Computed values

compound, symmetry, method, result, measured
CuC2O2N2H10Cl2, P-1, r2SCAN+rVV10, largest spin magnetic moment in an atom-centered sphere 0.61 Bohr magnetons, -
RbTi5Se8, C2/m, r2SCAN, largest spin magnetic moment in an atom-centered sphere 0.73 Bohr magnetons, -
La2FeIr4Ge3, P-4m2, r2SCAN, largest spin magnetic moment in an atom-centered sphere 3.04 Bohr magnetons, -
SrCr2As2, I4/mmm, r2SCAN, largest spin magnetic moment in an atom-centered sphere 3.13 Bohr magnetons, "ordered moment = 1.9 μB (for Cr, give or take 0.1, at 12 K, by neutron diffraction, on a polycrystal)"
NiAuSe2, P63/mmc, r2SCAN, largest spin magnetic moment in an atom-centered sphere 0.80 Bohr magnetons; average spin splitting in the highest 1 eV of occupied states 0.010 eV; mean spin-splitting energy over the first 1 eV of the unoccupied bands 0.008 eV; maximum current spin polarization 0.0 %; energy change from the most favourable altermagnetic order to the most favourable competing order 3.1 meV per magnetic atom, -
LiEu2RuO6, P21/c, r2SCAN, largest spin magnetic moment in an atom-centered sphere 5.99 Bohr magnetons; energy change from the most favourable altermagnetic order to the most favourable competing order -1.7 meV per magnetic atom, -
AgScF5, Immm, r2SCAN, largest spin magnetic moment in an atom-centered sphere 0.58 Bohr magnetons, -
Re2OBr8, P-1, r2SCAN+rVV10, largest spin magnetic moment in an atom-centered sphere 0.61 Bohr magnetons, -
Ni3OF5, P1, r2SCAN+U, largest spin magnetic moment in an atom-centered sphere 1.82 Bohr magnetons, -
Mn2FePd8, C2/m, r2SCAN, largest spin magnetic moment in an atom-centered sphere 4.13 Bohr magnetons, -
TlHg2UI6, R-3, r2SCAN+U, largest spin magnetic moment in an atom-centered sphere 1.59 Bohr magnetons, -
MnFeTi2O6, P1, r2SCAN+U, largest spin magnetic moment in an atom-centered sphere 4.13 Bohr magnetons, -
EuHgPb, P63mc, r2SCAN, largest spin magnetic moment in an atom-centered sphere 6.92 Bohr magnetons; energy change from the most favourable altermagnetic order to the most favourable competing order -16 meV per magnetic atom, -
Ba3CaU2O9, P-3m1, r2SCAN+U, largest spin magnetic moment in an atom-centered sphere 0.88 Bohr magnetons, -
TiV2Al, P4/mmm, r2SCAN, largest spin magnetic moment in an atom-centered sphere 1.44 Bohr magnetons; average spin splitting in the highest 1 eV of occupied states 0.253 eV; mean spin-splitting energy over the first 1 eV of the unoccupied bands 0.26 eV; maximum current spin polarization 10 %, -
GdCoIn5, P4/mmm, r2SCAN, largest spin magnetic moment in an atom-centered sphere 7.18 Bohr magnetons, -